Mn8WSi15O40 (space group P-1) by r²SCAN+U → volume 9.9 Å³/atom
MgV10Cu7 (space group Amm2) by r²SCAN → volume 13.1 Å³/atom
Mg2In12Sn10PTe23 (space group Imm2) by r²SCAN+rVV10 → volume 29.9 Å³/atom
Rh5IrSe8 (space group P2/m) by r²SCAN → volume 18.6 Å³/atom
Hg10GeTcTe4S8 (space group P1) by r²SCAN+rVV10 → volume 27.1 Å³/atom
AlNbTe2I5 (space group C2/m) by r²SCAN+rVV10 → volume 38.3 Å³/atom
SrNb2Se4 (space group P21/m) by r²SCAN+rVV10 → volume 24.4 Å³/atom
β-BeO by r²SCAN → volume 7.1 Å³/atom; vs experiment: volume 6.97 Å³/atom (diffraction)